DFT results

Crystal; Space group; Case; Method; Remark; Result; experiment
rhombohedral LiMgH₃; R3̄, No. 148; -; r²SCAN; -; electron effective mass m* 0.52 m_0; -
(112̄0)-oriented rhombohedral InGa₃PAs₃ surface; R3m, No. 160; d_slab = 6.1 Å; HSE; -; VBM depth below vacuum 5.48 eV; -
beta-dialuminium titanium pentaoxide; Cmcm, No. 63; point defect Ni(Al), Ni doping level: 8.33%; DD-RSH-CAM; -; net magnetic moment of the simulation cell (spin only) 1 μB; -
M-yttrium orthotantalate; C2/c, No. 15; -; MACE-MPA-0+D3(BJ) (machine-learned potential); -; formation energy -3.48 eV/atom; formation enthalpy = -2067 kJ/mol (powder, 298 K, oxide melt solution calorimetry)
Cs3RbAg2P2; Pm; neutral Rb-on-Ag antisite, 32-atom cell, from the pure elements; r²SCAN+D4+SOC; -; ΔEf 1.50 eV; -
tetragonal Co₃CuAl₄; P4/mmm, No. 123; -; r²SCAN+rVV10; -; volume per atom 11.6 Å³ per atom; -
orthorhombic MgSn₂O₃; Pmm2, No. 25; ultrathin sheet, number of layers: 1; rVV10; doubtful; VBM depth below vacuum 4.57 eV; -
monoclinic OsHCl₆; C2/m, No. 12; point defect Mn(Os), 1 out of 4; r²SCAN+rVV10; -; "cell parameter a 6.162 Å; b-axis length 10.42 Å; cell length c 6.043 Å; average distance from the dopant site to its 6 nearest neighbors 2.262 Å; relative change in volume per atom -0.692 %"; -